Experiment gives ZnTe (F-43m) a band gap of 2.26 eV (298 K). With PBE+D3, we obtain for zinc blende ZnTe a calculated lowest direct bandgap of 1.175 eV.
With DFT (PBEsol), we obtain for tetragonal Sr2SnTiO6 (strontium tin titanium oxide) (I4/m) an E_form of -2.8 eV per atom.
Calculations on cubic Al-Ru compound Al2Ru (Fm-3m) with r2SCAN+SOC yield a density of states within about 0.2 eV of the Fermi energy of 0.382 states/eV per atom and a mean Fermi velocity ⟨v_F⟩ of 8.162 10⁵ m/s.
With HSEsol, we obtain for orthorhombic BaPbTiSnO6 (Ama2) (remark: doubtful: it includes the strain energy of another functional's geometry) a relative energy E_rel (reference: Imm2 ordering) of 2.049 meV atom⁻¹.
With PBE0@PBE, we obtain for a sheet of ordered Sb2Se2.5S0.5 (uniaxial strain of +0.8% in the sheet plane, transverse to the shortest primitive vector) a calculated energy band gap of 2.1 eV.
With hybrid DFT (HSE06), we obtain for a sheet of ordered MoS0.5Se1.5 a calculated energy band gap of 2.0 eV.
Calculations on hexagonal TaVC2 (tantalum vanadium carbide) (P-6m2) (+2% uniaxial deformation along [0001]) with DFT (PBE) yield a mean transverse normal strain of -0.562 %.
With DFT (r2SCAN), we obtain for tetragonal SnZnO2 (tin zinc oxide) (P4mm) (remark: doubtful) a harmonic average of the effective mass of holes over crystal directions of 1.823 mₑ.
Calculations on tetragonal ordered Mg0.75Zn0.25O (P4/mmm) (-3.6% uniaxial deformation along [001], cell otherwise fixed) with DFT (PBE) (remark: without LO-TO splitting) yield a highest-frequency Γ mode without LO–TO splitting of 644 cm-1.
Experimentally, unstrained NaF (Fm-3m) has a volume of 12.49 Å³/atom (341 K, diffraction). Calculations on rock salt sodium fluoride ((111) biaxial strain, ε = +0.75%) with DFT (PBEsol) yield a volume per atom of 13 Å^3/atom.
With DFT (PBE), we obtain for tetragonal SrZrPd4Si4 (strontium zirconium palladium silicide) (P4mm) a volume per atom of 18 Å^3/atom.
With revPBE+SOC, we obtain for a sheet of MoSTe (remark: doubtful) an electron affinity χ of 4.8 eV.
With PW91, we obtain for monoclinic KCuH2O2 (C2) (at a pressure of 2.5 GPa) (remark: doubtful) a harmonic average of the effective mass of holes over crystal directions of 5.091 mₑ.
Measurements on unstrained BN (hexagonal, P63/mmc) find a band gap of 6.0 eV. With DFT (LDA), we obtain for h-boron nitride ((0001) biaxial strain, ε = -1.2%) a calculated energy band gap of 3.5 eV.
Calculations on orthorhombic TeCrO6 (Amm2) (at the lattice parameters of WCrO6) with SCAN (remark: doubtful) yield a density of states within about 0.2 eV of the Fermi energy of 0.126 states/eV per atom.
In experiments on unstrained AlSb (F-43m), the volume is 28.86 Å³/atom (diffraction). Calculations on AlSb (F-43m) (-0.8% uniaxial strain along [110]) with DFT (r2SCAN) yield a volume per atom of 29 Å^3/atom.